Simulation summary

Formula	Space group	System	Functional	Remark	Result	observed
Cd2HgS2Te(100) surface	I-4m2, No. 119	8.6 Å thick	PBEsol	-	E_vac − E_VBM 5.32 eV	-
BaSr2S3	C2/c, No. 15	-	r²SCAN	-	Hill-averaged shear modulus GH 31.05 GPa; VRH Young's modulus 76.91 GPa; polycrystalline Poisson's ratio ν (Hill average) 0.239; longitudinal sound speed in the polycrystalline material 4.854 km/s; shear sound speed (polycrystalline) 2.844 km/s; Debye characteristic temperature from elastic data 303.9 K	-
purple plague (AuAl2)	-	Pb_Au, 1 in every 16 substituted	HSE06	doubtful	substitution energy 2.03 eV	-
ZrTa5Mo6(001) surface	Immm, No. 71	20.4 Å thick	HSE03	-	workfunction 4.77 eV	-
pyrochlore Cd2Ta2O7	-	-	HSE06	-	theoretical density 8.237 g cm⁻³; avg. NN distance rNN 2.045 Å; unit-cell edge length a 10.41 Å; mean bond length at the Cd site for 2-fold coordination 2.253 Å	a = 10.376 Å (cubic, romeite type)
Mg2C3	C2/m, No. 12	W_Mg, 1 in every 16 substituted	r²SCAN	doubtful	highest spin moment of any atom 0.939 μB	-
K3InP2	Ibam	-	HSE06	-	unit-cell edge length a 7.715 Å; lattice parameter b 14.51 Å; unit-cell parameter c 6.813 Å	a = 7.658, b = 14.489 Å (diffraction, on the paper's own axes)
Ga6PAs5(100) surface	C2, No. 5	17.9 Å thick	PBEsol+D3(BJ)	-	calculated minimum direct energy gap 0.858 eV	-
Ti6C5O	C2/m, No. 12	-	MACE-MPA-0 (machine-learned potential)	-	bulk elastic modulus 271 GPa	-
MgLaPd2Zn	I-4m2, No. 119	Zn_Pd^×, 25 atoms per supercell, pure elements as reference	rev-vdW-DF2	doubtful: it includes the strain energy of another functional's geometry	formation enthalpy 0.96 eV	-
Ag3Ge	P63/mmc	-	r²SCAN	doubtful: it includes the strain energy of another functional's geometry	E_form 0.14 eV atom⁻¹	-
Pt2CuAl6	Immm, No. 71	Al_Pt^×, 36 atoms per supercell	r2SCAN+D3(BJ)	-	N(E) within ~0.4 eV of EF 0.340 states/eV per atom	-
WFePt2	P4/mmm, No. 123	Hf_W, 1 in every 8 substituted	PBEsol+DMFT	-	max. long-lived d moment (PM state) 2.683 μB; max. d-shell μ_inst 2.866 μB	-
NiCl2	P63mc	Te substituting for Cl (site 2 of 2), 1 in 16	r2SCAN+rVV10	-	total spin magnetic moment of the cell 15 μB; highest spin moment of any atom 1.596 μB	-
CsRb3K2Bi2	P3m1, No. 156	-	GW (G₀W₀@r2SCAN)	-	calculated largest Eg near the Fermi energy 0.303 eV; calculated occupied-unoccupied gap 0.303 eV	-
Y2Pd4Ga3Ge	P-4m2	neutral Pd-on-Ga antisite (4-fold site), 30-atom cell	r²SCAN	-	N(E) within ~0.4 eV of EF 0.512 states/eV per atom	-
Pd6AuZn2	Fmmm, No. 69	-	HSE06	-	N(E) within ~0.2 eV of EF 0.309 states/eV per atom	-
Mg2CdTe3	Cc	(010) surface, 6.8 Å film	TASK	-	E_vac − E_VBM 5.94 eV	-
Li3Cu2O4	C2/m, No. 12	-	AM05	doubtful	cell volume per atom 9.6 Å³ per atom	volume 9.74 Å³/atom (diffraction)
Pd2CuSn	P4/mmm, No. 123	Sn_Cu^×, 32 atoms per supercell, pure elements as reference	HSE06	doubtful: it includes the strain energy of another functional's geometry	formation enthalpy 0.83 eV	-
Nb2Rh3Zn	P4/mmm	neutral Nb vacancy, 24-atom cell, from the pure elements	PBEsol	-	formation enthalpy 2.30 eV	-
Ta4Mo	R-3m, No. 166	-	r²SCAN	-	N(E) within ~0.2 eV of EF 1.040 states/eV per atom	-
TaSeTe	P3m1, No. 156	free-standing 2D crystal, 4L	HISS	doubtful	workfunction 4.89 eV	-
Co2AlSi	-	(110) film, about 8 Å thick (on the ordered crystal's own axes), with Zn for the outermost Al	GAM	doubtful	workfunction 4.63 eV	-